First-principles data

Compound	Symmetry	System	Method	Remark	Result	lab value
IrPtSi2	Pmn2_1	-	RPBE	-	density of states within about 0.2 eV of the Fermi level 0.135 states/eV per atom	-
HfTi3Si3Ge	Pm	-	PET-OMAD-S (machine-learned potential)	-	lowest optical phonon at the zone centre (negative if imaginary) 122.6 cm⁻¹	-
WP	P-6m2	-	PET-OMAD-S (machine-learned potential)	-	volume 14.2 Å³ per atom	WP (Pnma): volume = 14.39 Å³/atom (diffraction)
Ge2Si	I-4m2	-	GW (G0W0@PBE)	-	calculated band gap 0.93 eV	-
InGaN2	P3m1	-	revTPSS	doubtful: the gap is so narrow that the bands may be crossed or inverted	calculated band gap 0.11 eV	In0.5Ga0.5N (alloy, wurtzite, P63mc): band gap = 1.75 eV (film, 295 K, optical absorption)
rock-salt AlN	-	-	r2SCAN	-	volume 8.2 Å³ per atom	AlN (P63mc): volume = 10.43 Å³/atom (diffraction)
Sr2HfZrO6	I4/m	-3% equibiaxial strain in (110)	HSE06	-	calculated smallest direct gap 5.503 eV	-
AgBiF4	R-3m	-	HSE06@PBE	-	calculated smallest direct gap 4.249 eV	-
KBiHf2S6	P4/mmm	-	r2SCAN	-	volume 24.2 Å³ per atom	-
CrO3	Ama2	+3% uniaxial strain along [100]	PBE+D3(BJ)	doubtful	electron effective mass 4.97 electron masses	-
BaZrSe3	Pnma	-	r2SCAN	-	lattice constant a 9.162 Å; lattice constant b 4.055 Å; lattice constant c 15.03 Å; density 5.537 g/cm³; mean distance to the nearest neighbour 2.787 Å	-
Cr3RuAs4	P2/m	-	revPBE	-	density of states within about 0.2 eV of the Fermi level 0.562 states/eV per atom; spin polarisation near the Fermi level 18.25 %; largest spin moment on one atom 2.539 μB	-
GaAl3N4	Cm	-0.5% equibiaxial strain in (001)	r2SCAN	-	hole mass (harmonic mean over directions) 0.694 m_e	-
Pb3S2Se	P-3m1	+0.75% uniaxial strain along [11-20]	PBEsol	-	lattice constant a 4.221 Å; lattice constant c 20.62 Å; density 7.944 g/cm³; mean distance to the nearest neighbour 2.975 Å; shortest distance from Pb to its first shell of neighbours 2.953 Å; longest distance from Pb to its first shell of neighbours 3.040 Å	-
LaYSc2O6	I-42m	-	MACE-MPA-0 (machine-learned potential)	without LO-TO splitting	highest zone-center phonon 746 cm⁻¹	-
NaBaIn2GaP4	P-42m	uniaxially strained by -3% along [001]	PET-MAD-S 1.6 (machine-learned potential)	-	energy relative to the unstrained cell 2.694 meV/atom; uniaxial stress, positive in tension -0.997 GPa	-